Calculated properties

## PtAgSbS$_{3}$ [P2$_{1}$2$_{1}$2$_{1}$, orthorhombic]
r²SCAN results
rigidity modulus: 11.3 GPa
E-modulus: 30.1 GPa
Poisson coefficient: 0.33
crystal density: 6.50 g cm⁻³
bulk modulus (K): 24.3 GPa
universal anisotropy index A^U: 1.9

## VFeRh2 [P4/mmm]
r²SCAN results
rigidity modulus: 102 GPa
E-modulus: 265 GPa
Poisson coefficient: 0.29
crystal density: 9.75 g cm⁻³
bulk modulus (K): 214 GPa
universal anisotropy index A^U: 0.82

## CsCl-type AuY
r²SCAN results
rigidity modulus: 34.8 GPa
E-modulus: 93.0 GPa
Poisson coefficient: 0.34
crystal density: 10.3 g cm⁻³
bulk modulus (K): 95.2 GPa
universal anisotropy index A^U: 0.00

## GaRh$_{3}$CaSi [P$\bar{6}$m2, hexagonal]
r²SCAN results
rigidity modulus: 73.6 GPa
E-modulus: 190 GPa
Poisson coefficient: 0.29
crystal density: 7.44 g cm⁻³
bulk modulus (K): 148 GPa
universal anisotropy index A^U: 0.17

## InGaSiF6 [P3m1]
r²SCAN results
rigidity modulus: 5.5 GPa
E-modulus: 15.0 GPa
Poisson coefficient: 0.36
crystal density: 3.92 g cm⁻³
bulk modulus (K): 16.5 GPa
universal anisotropy index A^U: 1.8

## CrAuSe$_{2}$ [R$\bar{3}$m, rhombohedral]
r²SCAN results
rigidity modulus: 23.9 GPa
E-modulus: 64.3 GPa
Poisson coefficient: 0.35
crystal density: 7.51 g cm⁻³
bulk modulus (K): 60.4 GPa
universal anisotropy index A^U: 3.9

## Ca$_{2}$GeP$_{2}$ [P2$_{1}$/c, monoclinic]
r²SCAN results
rigidity modulus: 32.1 GPa
E-modulus: 79.8 GPa
Poisson coefficient: 0.24
crystal density: 3.14 g cm⁻³
bulk modulus (K): 51.3 GPa
universal anisotropy index A^U: 0.72

## BS [P-3m1]
r2SCAN+rVV10 results
rigidity modulus: 41.5 GPa
E-modulus: 100 GPa
Poisson coefficient: 0.21
crystal density: 2.56 g cm⁻³
bulk modulus (K): 29.7 GPa
universal anisotropy index A^U: 24
expt.: BS (rhombohedral r-BS, R-3m): bulk modulus = 42.2 GPa (powder, 300 K, synchrotron X-ray diffraction in diamond anvil cell)

## Pt$_{2}$NiCa [R$\bar{3}$m, rhombohedral]
r²SCAN results
rigidity modulus: 68.2 GPa
E-modulus: 177 GPa
Poisson coefficient: 0.30
crystal density: 11.9 g cm⁻³
bulk modulus (K): 149 GPa
universal anisotropy index A^U: 0.21

## Li4PtGaO6 [C2]
r²SCAN results
rigidity modulus: 66.0 GPa
E-modulus: 166 GPa
Poisson coefficient: 0.26
crystal density: 6.04 g cm⁻³
bulk modulus (K): 112 GPa
universal anisotropy index A^U: 0.59

## BiSn$_{6}$Ir$_{5}$ [I4mm, tetragonal]
r²SCAN results
rigidity modulus: 67.2 GPa
E-modulus: 175 GPa
Poisson coefficient: 0.31
crystal density: 12.8 g cm⁻³
bulk modulus (K): 150 GPa
universal anisotropy index A^U: 0.24

## Sn$_{8}$AlLa$_{4}$ [Pmm2, orthorhombic]
r²SCAN results
rigidity modulus: 32.7 GPa
E-modulus: 82.0 GPa
Poisson coefficient: 0.25
crystal density: 6.74 g cm⁻³
bulk modulus (K): 54.5 GPa
universal anisotropy index A^U: 0.41

## Zn$_{4}$AgCu [P4/mmm, tetragonal]
r²SCAN results
rigidity modulus: 27.9 GPa
E-modulus: 77.1 GPa
Poisson coefficient: 0.38
crystal density: 8.58 g cm⁻³
bulk modulus (K): 110 GPa
universal anisotropy index A^U: 40

## WO$_{5}$Se [Cc, monoclinic]
r²SCAN results
rigidity modulus: 32.7 GPa
E-modulus: 80.4 GPa
Poisson coefficient: 0.23
crystal density: 5.83 g cm⁻³
bulk modulus (K): 42.7 GPa
universal anisotropy index A^U: 3.3

## AlGaV$_{4}$N$_{2}$ [P$\bar{6}$m2, hexagonal]
r²SCAN results
rigidity modulus: 124 GPa
E-modulus: 297 GPa
Poisson coefficient: 0.19
crystal density: 5.86 g cm⁻³
bulk modulus (K): 162 GPa
universal anisotropy index A^U: 0.10

## Zn$_{2}$Cu$_{5}$Mg [P4/mmm, tetragonal]
r²SCAN results
rigidity modulus: 32.0 GPa
E-modulus: 88.2 GPa
Poisson coefficient: 0.38
crystal density: 7.71 g cm⁻³
bulk modulus (K): 119 GPa
universal anisotropy index A^U: 36